DFT results

In the lab, AlAgLi2 (F-43m) shows a volume of 16.00 Å³/atom (diffraction). At the BLYP level, AlAgLi₂ (F-43m) shows a volume of 16.4 Å³/atom. According to AM05, Ga₂Ni₂MgLa (P-3m1) (pressure: 9 GPa) has a volume of 16.2 Å³/atom. According to r2SCAN, NbTaHfC₃ (P3m1) (ε_biax = +1.2% in the (11-20) plane) has a volume of 11.8 Å³/atom. At the PET-OMAD-S (machine-learned potential) level, ordered CdS₀.₅Se₀.₅ (P6₃mc) shows a volume of 26.4 Å³/atom. As measured, GeS2 (I-42d) has a volume of 22.88 Å³/atom (diffraction). At the SCAN level, GeS₂ (Pnnm) shows a volume of 22.1 Å³/atom. According to MS1, TlRhTiMg (F-43m) has a volume of 16.9 Å³/atom. According to r2SCAN, Cu₄Nb (I4/m) has a volume of 12.8 Å³/atom. According to PBEsol, MAX-phase GaTi₂N has a volume of 12.7 Å³/atom. According to optB88-vdW, BiInO₂ (P6₃/mmc) has a volume of 17.2 Å³/atom. According to HSE06, Al₂Ga₄As₃P₃ (P3m1) has a volume of 21.7 Å³/atom. According to SevenNet-0 (machine-learned potential), YNi2Ga (P63/mmc) has a volume of 16.4 Å³/atom. As measured, VLuO4 (I41/amd) at ambient pressure has a volume of 12.80 Å³/atom (298 K, diffraction). At the HSE06 level, scheelite-type VLuO₄ (pressure: 20 GPa) shows a volume of 10.3 Å³/atom. According to B3LYP, NaSbTe₂ (P4mm) has a volume of 35.1 Å³/atom. At the r2SCAN+SOC level, TiMo5Ge2 (P-4m2) shows a volume of 15.0 Å³/atom. At the HSE06 level, NaClF₆ (R-3) shows a volume of 13.3 Å³/atom. According to BEEF-vdW, PtNbGe (P2₁/m) has a volume of 16.6 Å³/atom.